Simulation summary

Task: estimate the PW91 result for B2 RuSi ((110) in-plane biaxial strain of -1.5%).
Answer: calculated band gap 0.00 eV
Measurements on unstrained RuSi (P213) find a band gap of 0.31 eV (activated resistivity).

Q: What does DFT (LDA) give for ordered InP0.5Sb0.5 (space group P3m1) (at 1 GPa)?
A: The calculated band gap is 0.00 eV.

Q: What does DFT (LDA) give for PbF2 (space group Fm-3m)?
A: The lattice constant a is 5.812 Å, the density is 8.294 g/cm³ and the mean distance to the nearest neighbour is 2.517 Å.
Experiment gives it a = 5.951 Å (cubic, single crystal) and a density of 7.79 g/cm³ (fluorite, single crystal, 300 K, X-ray density).

Task: estimate the HSE03 result for layered LiCoO2.
Answer: calculated band gap 3.94 eV

Task: estimate the SCAN result for cubic LaAlO3 (uniaxial strain ∥ [111]: +1.6%, transverse dimensions constant).
Answer: calculated smallest direct gap 4.053 eV
Experimentally, unstrained LaAlO3 (R-3c) has a band gap of 5.6 eV (single crystal, optical measurement).

Task: estimate the DFT (r2SCAN) result for TiVCSi (space group R3m).
Answer: formation energy -0.62 eV/atom

Task: estimate the DFT (PBEsol) result for MnFeNi6 (space group P4/mmm) (+1% biaxial strain in the (100) plane).
Answer: density of states within about 0.2 eV of the Fermi level 0.760 states/eV per atom, spin polarisation near the Fermi level -35.03 %, largest spin moment on one atom 3.224 μB, energy relative to the unstrained cell 1.819 meV/atom and mean in-plane stress, positive in tension 2.622 GPa

Q: What does HSE06@PBE give for ordered W0.5Mo0.5S0.75Se1.25 (space group P3m1) (at 4 GPa)?
A: The calculated band gap is 0.84 eV.

Q: What does LAK give for WAl5 (space group P6322)?
A: The density of states within about 0.4 eV of the Fermi level is 0.167 states/eV per atom.

Q: What does PET-OMat-S (machine-learned potential) give for In4Ga2P3As3 (space group Cm)?
A: The bulk modulus is 56 GPa.

Q: What does rigid-ion Morse (force field) give for GeSi2O6 (space group C2)?
A: The volume is 13.7 Å³/atom.

Task: estimate the DFT (r2SCAN) result for OsFe5Pt2 (space group Cmmm) (remark: doubtful: it includes the strain energy of another functional's geometry).
Answer: formation energy -0.02 eV/atom

Task: estimate the DFT (PBE) result for YLuAl2O6 (space group I-42m).
Answer: calculated band gap 3.85 eV

Task: estimate the PET-MAD-S 1.6 (machine-learned potential) result for TiTa (space group R-3m).
Answer: volume 18.1 Å³/atom

Task: estimate the GFN1-xTB (tight binding) result for ordered In0.125Ga0.875P0.625As0.375 (space group Cm) (uniaxial strain ∥ [010]: +2%, transverse dimensions constant).
Answer: energy relative to the unstrained cell 3.240 meV/atom and uniaxial stress, positive in tension 2.207 GPa

Task: estimate the LAK result for Ge4WPbO8 (space group P2/m).
Answer: density of states within about 0.4 eV of the Fermi level 0.145 states/eV per atom

Q: What does DFT (PBEsol) give for a sheet of PbSnO2?
A: The ionization potential is 4.43 eV.

Q: What does PBE+D3(BJ) give for sphalerite (ZnS) ((001) in-plane biaxial strain of +3%)?
A: The volume is 19.7 Å³/atom.
Experimentally, unstrained ZnS (F-43m) has a volume of 19.78 Å³/atom (diffraction).

Q: What does HSE06+D3(BJ)-ATM give for AuCuAl2O4 (space group P-6m2)?
A: The calculated band gap is 2.16 eV.

Q: What does LDA (VWN) give for Ce2YScO6 (space group P3m1)?
A: The magnetic moment is 0.20 μB/atom.

Task: estimate the DFT (PBEsol) result for CaLi9Co2 (space group P6/mmm).
Answer: density of states within about 0.4 eV of the Fermi level 0.727 states/eV per atom, spin polarisation near the Fermi level -38.89 % and largest spin moment on one atom 1.431 μB

Task: estimate the DFT (r2SCAN) result for In2GeSiO7 (space group Cm) ((010) in-plane biaxial strain of +1%).
Answer: calculated band gap 3.09 eV

Task: estimate the GW (G₀W₀@PBE) result for cubic BaZrO3 (space group Pm-3m) (+1.2% biaxial strain in the (110) plane).
Answer: calculated smallest direct gap 4.679 eV
When unstrained BaZrO3 (cubic perovskite, Pm-3m) is measured, the smallest direct gap is 4.86 eV (UV-visible transmittance).

Task: estimate the DFT (PBEsol) result for Bi4PO4I (space group C2/m) (remark: doubtful: the gap is so narrow that the bands may be inverted).
Answer: electron effective mass 0.13 m_e

Q: What does PBE+U give for Gd2Co3OsGe4 (space group P-4m2)?
A: The lattice constant a is 4.093 Å and the lattice constant c is 10.05 Å.

Task: estimate the DFT (PBEsol) result for RuCo2NiSi8 (space group R3m) (remark: doubtful: it includes the strain energy of another functional's geometry).
Answer: formation energy -0.48 eV/atom

Task: estimate the DFT (r2SCAN) result for Hg6S2Se3Te (space group P3m1) ((0001) in-plane biaxial strain of -2%).
Answer: energy relative to the unstrained cell 5.867 meV/atom and mean in-plane stress, positive in tension -1.614 GPa

Q: What does DFT (PBE) give for ordered Pb3WO5Br1.5Cl0.5 (space group Amm2)?
A: The calculated smallest direct gap is 2.604 eV.

Q: What does DFT (PBEsol) give for ScInO3 (space group R32)?
A: The bulk modulus is 177 GPa.

Q: What does DFT (LDA) give for MnAs (space group P63/mmc) (started as P63/mmc)?
A: The volume is 14.0 Å³/atom.
Experimentally, MnAs (Pnma) has a volume of 16.73 Å³/atom (diffraction).

Q: What does PBE+D3(BJ) give for Sc2Se3 (space group R-3m) (remark: without LO-TO splitting)?
A: The highest zone-center phonon is 294 cm-1.

Task: estimate the DFT (PBEsol) result for In2NP (space group P3m1) (-0.8% biaxial strain in the (10-10) plane).
Answer: density of states within about 0.2 eV of the Fermi level 0.121 states/eV per atom, energy relative to the unstrained cell 1.122 meV/atom and mean in-plane stress, positive in tension -1.085 GPa